Simulation summary

When GaYScN3 (C2/c) is calculated with DFT (PBE) (remark: doubtful), the conduction-band effective mass is 0.17 m_0.

We ran PET-OMat-S (machine-learned potential) on Mo3IrO8 (R-3) (-2.4% biaxial strain in the (0001) plane) and found that its strain energy is 18.09 meV/atom and its average in-plane stress (tensile positive) is -11.97 GPa.

We ran r2SCAN meta-GGA on CdN2 (I4/mmm) (remark: without LO-TO splitting) and found that its highest-frequency Γ mode without LO–TO splitting is 2496 cm-1.

We ran DFT-LDA on CuAg (P3m1) (remark: doubtful: it includes the strain energy of another functional's geometry) and found that its E_form is 0.11 eV per atom.

When ZrHfSr2O6 (Pmna) is calculated with DFT (PBE), the conduction-band effective mass is 0.64 m_0.

When NbCs3O8 (I-42m) is calculated with MACE-MPA-0 (machine-learned potential), the lowest zone-center optical phonon frequency (negative if imaginary) is 49.47 cm-1.

We ran r²SCAN+D4 on AlMg14Sb (P-6m2) and found that its D(E) averaged from about 0.4 eV below to about 0.4 eV above EF is 0.373 states/eV per atom.

When ordered Cd0.8Zn0.2Te (Imm2) (-4.5% (001) biaxial strain) is calculated with HSE06@PBE, the calculated band gap is 1.28 eV. As measured, Cd0.8Zn0.2Te (alloy, F-43m) has an optical gap of 1.57 eV (300 K, transmission cut-on energy, optical transmission).

When ordered In0.5Al0.5N (Cm) (+1.2% (100) biaxial strain) is calculated with HSE06@PBE, the calculated minimum direct band gap is 2.164 eV. When In0.5Al0.5N (alloy, wurtzite, P63mc) is measured, the optical gap is 2.56 eV (film, sputtered on sapphire, degenerate n-type 10^20-10^21 cm-3, Burstein-Moss shifted).

When ZnCd2MgS4 (Cm) (at the lattice parameters of MgCd2ZnSe4) is calculated with optB88-vdW, the conduction-band effective mass is 0.14 m_0.

We ran MS2 on wurtzite lithium iodide and found that its calculated minimum direct band gap is 5.213 eV. As measured, LiI (P63mc) has an optical gap of 6.12 eV (film, exciton spectrum).

When NbZr2O6 (P-3m1) (+3% (0001) biaxial strain) is calculated with DFT (PBEsol), the calculated band gap is 0.00 eV.

When InIrK (F-43m) is calculated with DFT (PBE), the D(E) averaged from about 0.2 eV below to about 0.2 eV above EF is 0.808 states/eV per atom and the Fermi velocity averaged over the Fermi surface is 3.108 10⁵ m/s.

We ran rev-vdW-DF2 on orthorhombic stannous selenide (Pnma) and found that its reciprocal of the direction-averaged inverse hole effective mass is 0.422 m_0. As measured, it has a hole mass of 0.15 m_e (orthorhombic, density-of-states).

When rock-salt lead monoselenide is calculated with LDA+SOC, the calculated band gap is 0.00 eV. When PbSe (Fm-3m) is measured, the band gap is 0.26 eV (295 K, optical absorption edge).

We ran DFT (PBE) on L12 MnZn3 (Pm-3m) (remark: not the ground state) and found that its volumetric mass density is 7.534 g/cm^3, its mean nearest-neighbor separation is 2.695 angstrom, its lattice constant a is 3.811 angstrom and its ⟨d⟩ from the Mn site to its 12 NNs is 2.695 angstrom. When MnZn3 (Pm-3m) is measured, a = 3.86 Å (α, L1_2, below 320 C).

We ran r2SCAN meta-GGA on Sc4AsN3 (Cm) (on the lattice of In4AsN3) and found that its calculated band gap is 1.02 eV.

We ran MACE-MPA-0 (machine-learned potential) on Co2EuSi2 (I4/mmm) (-3% (001) biaxial strain) and found that its average volume per atom is 15.3 Å^3/atom.

When Ti2SrCaO6 (P4/mmm) (at 3 GPa) is calculated with rigid-ion Morse (force field), the average volume per atom is 11.5 Å^3/atom.

When ordered Ge0.1875Si0.8125 (Pm) (+1.5% (001) biaxial strain) is calculated with PBE0@PBE, the calculated band gap is 1.70 eV.

When a 2D form of ordered HfSe1.5S0.5 (uniaxial strain of +1.6% parallel to the shortest primitive vector) is calculated with revTPSS, the conduction band minimum below the vacuum level is 5.06 eV.

We ran DFT (PBE) on Li2TaAsO6 (P4/m) and found that its bulk modulus B0 is 163 GPa.

When Pb2ScNbO6 (PSN) (Pmm2) is calculated with DFT-LDA (remark: doubtful), the conduction-band effective mass is 0.84 m_0.

When HfZrV2Si2Ge2 (Pmm2) (-2.25% uniaxial strain along [001]) is calculated with DFT (PBEsol), the lattice constant a is 3.956 angstrom, the unit-cell edge length b is 13.72 angstrom, the lattice constant c is 4.648 angstrom, the volumetric mass density is 7.542 g/cm^3, the mean nearest-neighbor separation is 2.633 angstrom and the shortest Zr nearest-neighbour distance is 2.696 angstrom.